At the SOGGA11 level, tetragonal NiPPt$_5$ (P4/mmm) shows a cell volume per atom of 14.9 Å³/atom. At the PBEsol level, Cd2SnZn2Te5 (P1) (Cm order with 37% unlike pairs) shows a cell volume per atom of 32.2 Å³/atom. At the PBEsol level, orthorhombic Lu$_2$Pd$_6$Sc$_3$Y (Immm) (+0.5% uniaxial strain along [001]) shows a cell volume per atom of 18.7 Å³/atom. According to PET-MAD-S 1.6 (machine-learned potential), tetragonal AlPbY$_4$Zn$_4$ (P4/m) (-0.8% biaxial strain in the (100) plane) has a cell volume per atom of 22.0 Å³/atom. At the PBEsol level, tetragonal Ge$_2$Ni$_2$RuTi (P4mm) shows a cell volume per atom of 13.2 Å³/atom. According to CHGNet 0.3.0 (machine-learned potential), orthorhombic AlIn$_2$Sb$_3$ (Imm2) (+1% uniaxial strain along [100]) (remark: doubtful: it relaxed to a cell whose proportions differ from the given one's by over 8%) has a cell volume per atom of 28.5 Å³/atom. At the PET-OMAD-S+D3(BJ) (machine-learned potential) level, trigonal Hf$_3$S$_5$Se$_3$Zr (P3m1) shows a cell volume per atom of 21.1 Å³/atom. According to r2SCAN+rVV10, rhombohedral BN (at 4.5 GPa) has a cell volume per atom of 8.1 Å³/atom. As measured, BN (F-43m) at ambient pressure has a volume of 5.91 Å³/atom (diffraction). At the vdW-DF-cx level, tetragonal In$_3$Pt (I4/mmm) shows a cell volume per atom of 21.2 Å³/atom. According to rev-vdW-DF2, hexagonal Hf$_3$NbSe$_8$ (P$\bar{6}$m2) has a cell volume per atom of 23.6 Å³/atom. At the rev-vdW-DF2 level, monoclinic AgCuSe$_6$ (C2/m) shows a cell volume per atom of 24.3 Å³/atom. According to PBEsol, monoclinic BIn$_3$N$_3$P (Cm) has a cell volume per atom of 14.9 Å³/atom. According to HSE06, InNZr$_2$ MAX phase (-1.6% biaxial strain in the (0001) plane) has a cell volume per atom of 17.0 Å³/atom. At the PET-MAD-S 1.6 (machine-learned potential) level, orthorhombic In$_3$S$_4$ (Cmmm) shows a cell volume per atom of 22.7 Å³/atom. In the lab, In3S4 (Fd-3m) shows a volume of 22.02 Å³/atom (diffraction). At the PBEsol level, Y2ZnMnO6 (C2/m) (spins ferromagnetic) shows a cell volume per atom of 10.9 Å³/atom. At the HSE12 level, NiAs-type NbS (-3% uniaxial strain along [1-100]) shows a cell volume per atom of 15.0 Å³/atom. In experiments on unstrained NbS (P63/mmc), the volume is 15.42 Å³/atom (diffraction). At the PBEsol level, HfZr2O (C2) (at 6 GPa) shows a cell volume per atom of 16.5 Å³/atom. At the MACE-MPA-0 (machine-learned potential) level, Pb4Se3Te (Cmmm) shows a cell volume per atom of 31.6 Å³/atom. According to SevenNet-l3i5+D3(BJ) (machine-learned potential), wurtzite CuH (+2.4% biaxial strain in the (0001) plane) has a cell volume per atom of 7.7 Å³/atom. In the lab, unstrained CuH (P63mc) shows a volume of 8.36 Å³/atom (diffraction). At the PBEsol level, BTl3Al3Sb7 (R3m) shows a cell volume per atom of 30.6 Å³/atom. At the HSE06+D3(BJ) level, InAsS (C2/m) shows a cell volume per atom of 24.8 Å³/atom. At the rVV10 level, orthorhombic CF$_3$I (Cmce) (at 0.5 GPa) shows a cell volume per atom of 18.8 Å³/atom. According to PBEsol, orthorhombic Ga$_4$Mo$_3$ (Immm) has a cell volume per atom of 14.8 Å³/atom. According to MACE-MPA-0 (machine-learned potential), orthorhombic AlAsCo$_2$Ta$_2$ (Pmm2) has a cell volume per atom of 15.7 Å³/atom. At the r2SCAN level, orthorhombic CuMnZr$_2$ (Immm) shows a cell volume per atom of 16.6 Å³/atom. According to HSE06, rhombohedral Co$_6$Mo$_7$ (R$\bar{3}$m) (+1.5% uniaxial strain along [1-100]) has a cell volume per atom of 12.7 Å³/atom. According to PBEsol, LiIr2CuO6 (R3) has a cell volume per atom of 10.0 Å³/atom. According to LDA, HgGeTe (P3m1) has a cell volume per atom of 24.6 Å³/atom. According to PBEsol, Ti3Sb (Pm-3n) has a cell volume per atom of 17.0 Å³/atom. In the lab, it shows a volume of 17.76 Å³/atom (diffraction). At the r2SCAN level, La2AgPb (Fm-3m) shows a cell volume per atom of 30.2 Å³/atom. At the PBEsol level, orthorhombic AlCr$_5$GaMo (Pmm2) (-2.4% biaxial strain in the (001) plane) shows a cell volume per atom of 11.9 Å³/atom. According to r2SCAN, monoclinic AlO$_8$Ta$_2$Y (P2) has a cell volume per atom of 11.5 Å³/atom.